Task: estimate the r2SCAN+rVV10 result for AcF3 [P63/mmc].
Answer: calculated smallest direct gap 7.75 eV

Task: estimate the r2SCAN+U result for CuCoMnF6 [Pc].
Answer: calculated smallest direct gap 1.26 eV

Task: estimate the HSE result for Ga6Te7I4 [Imm2].
Answer: calculated smallest direct gap 1.29 eV

Q: What does HSEsol give for Cs2RbI3 [P4/mmm]?
A: The calculated smallest direct gap is 4.82 eV, the calculated band gap with SOC is 4.47 eV, the density is 4.54 g/cm³ and the decomposition energy (negative if stable) is 10 meV atom⁻¹.

Q: What does HSEsol give for B4 MgSe?
A: The calculated smallest direct gap is 3.55 eV, the density is 3.31 g/cm³ and the decomposition energy (negative if stable) is 25 meV atom⁻¹.
In experiments on MgSe (rock salt, Fm-3m), the density is 4.21 g/cm³. In experiments on MgSe (zinc blende, F-43m), the band gap is 4.05 eV (300 K).

Q: What does HSEsol give for cotunnite (PbCl2) [Pnma]?
A: The calculated smallest direct gap is 4.89 eV, the density is 5.97 g/cm³ and the decomposition energy (negative if stable) is -673 meV atom⁻¹.
In the lab, PbCl2 (Pnma) shows a band gap of 4.86 eV (probably a direct gap, at an unstated temperature, from optical spectra, on microcrystals embedded in NaCl) and a density of 5.8 g/cm³ (cotunnite).

Task: estimate the GGA-PBE result for Li2CoW2O8 [P-1].
Answer: calculated smallest direct gap 0.53 eV
When it is measured, the optical gap is 2.69 eV (powder, UV-visible spectroscopy).

Task: estimate the r²SCAN result for MgBe4S5 [I-4].
Answer: calculated smallest direct gap 4.12 eV

Task: estimate the HSE result for Tl2SnS3 [P21/m].
Answer: calculated smallest direct gap 1.34 eV
In experiments on Tl2SnS3 (monoclinic, C2/m), the band gap is 1.44 eV.

Task: estimate the r2SCAN+rVV10 result for RbFe2Se2S [Cmcm].
Answer: calculated smallest direct gap 1.31 eV

Task: estimate the HSE result for Th(SeO3)2 [C2/c].
Answer: calculated smallest direct gap 6.00 eV

Task: estimate the r2SCAN+U+rVV10 result for BaY2NiO5 [Immm].
Answer: calculated smallest direct gap 2.87 eV
When BaY2NiO5 (Immm) is measured, the band gap is 2.3 eV (photoemission and inverse photoemission).